Computed values

DFT (r2SCAN) gives Sn2Cu2Li3Na [No. 160] a net magnetic moment of 0.00 μB per atom. DFT (r2SCAN) gives Nb2Ta5 [No. 191] a net magnetic moment of 0.00 μB per atom. DFT (r2SCAN) gives an Ir4OsNiLi2(100) slab [No. 25] (NM calculation) a work function of 3.82 eV. Boltzmann equation in the hybrid HSE06 predicts that LiCoSiO4 [P4122] (temperature: 300) has a mean lattice thermal conductivity at 300 K by the Boltzmann equation in HSE06 of 46.77 W/(m K), a lattice thermal conductivity in HSE06 at 300 K in the worst direction of 46.5 W/(m K), a ratio of the best direction's lattice thermal conductivity to the worst's at 300 K by the Boltzmann equation in HSE06 of 1.01, a mean width of the phonons, as a share of their frequency, at 300 K by the Boltzmann equation in HSE06 of 0.35 % and a share of the lattice thermal conductivity that is tunnelling between modes at 300 K by the Boltzmann equation in HSE06 of 1.09 %. DFT (r2SCAN) predicts that Ba2Ta5O9 [P4/mmm] has a calculated band gap of 0.00 eV. ensemble Monte Carlo (on r²SCAN's valleys corrected by HSE06) predicts that InLiSe2 [No. 227] (bands: hse06, direction: fastest, kelvin: 300, field: 100, length: 50) has a mean velocity of electrons over their first 50 nm at 100 kV/cm of 0.66 10⁷ cm/s and an electron mobility along the field by Monte Carlo of 86 cm²/(V s). r²SCAN+U predicts that V4Nb2O9 [No. 2] has a largest atomic moment of 2.09 μB, a magnetisation of 0.00 T and a lead of parallel spins over the best other order of -130 meV per magnetic atom. DFT (r2SCAN) predicts that Re2MoTi [No. 139] has a shear modulus of 146 GPa and a Young's modulus of 374 GPa. r²SCAN+rVV10 predicts that L10 CuAu [P4/mmm] has a volume of 14.3 Å³ per atom. When CuAu (P4/mmm) is measured, the volume is 14.39 Å³/atom (diffraction). DFT (r2SCAN) predicts that InMg3H2 [No. 99] has a net magnetic moment of 0.00 μB per atom. AMSET without the carriers' screening of phonons (r²SCAN's bands fitted to HSE06's, with spin-orbit coupling) predicts that TiCu2Te3 [No. 59] (temperature: 600, bands: hse06, carriers: holes, doping: 19) has a share of polar phonons in the pure crystal's scattering of holes at 600 K of 58 %, a rate at which polar phonons scatter holes in the pure crystal at 600 K of 22.4 per ps, a conductivity with 10¹⁹ holes per cm³ at 600 K by AMSET of 78 S/cm and a Seebeck coefficient with 10¹⁹ holes per cm³ at 600 K by AMSET of 412 μV/K. r²SCAN+rVV10 predicts that CuLiB3N3I2 [No. 4] (NM calculation) has a density of 3.79 g/cm³ and a cohesive energy of 5.33 eV/atom.